GAM predicts that monoclinic Ca4IrZn (No. 15) (remark: doubtful: it includes the strain energy of another functional's geometry) has a formation energy of 0.0 eV/atom.

HLE17 gives the (001) tetragonal HfTiN2 surface (No. 141) (6.5 Å slab) (remark: doubtful: the run may have ended in a false, metastable or unconverged electronic or spin state) a WF of 3.4 eV.

DD-RSH-CAM predicts that HP2-SiS2 (P21/c) has a calculated widest DOS gap near the Fermi level EF of 4.743 eV and a calculated energy gap between occupied and unoccupied states of 4.743 eV.

LDA gives a 2D sheet of rhombohedral ZrSe2 (No. 166) (layer count 4) an ionization potential of 5.8 eV. Experimentally, ZrSe2 (P-3m1) has an ionisation energy of 6.12 eV (single crystal, (001) face, photoemission).

N12-SX predicts that the (110) tetragonal NiTaO4 surface (No. 109) (9.3 Å slab) has an ionization potential of 8.7 eV.

PBEsol gives a neutral vacant S site (Va_S) (site 1 of 2) in a sheet of HfTiSnS6 (36-atom cell, μi = μi(pure element)) an E_form of 1.0 eV.

HSE06 predicts that a (11-20) thin film of Ni2AgIn2 (ca. 9 Å thick, outermost silver exchanged for cobalt) (remark: doubtful) has a WF of 4.3 eV.

MACE-MPA-0 (machine-learned potential) predicts that Sc3AuO6 (P-1) has a formation energy of -2.8 eV/atom.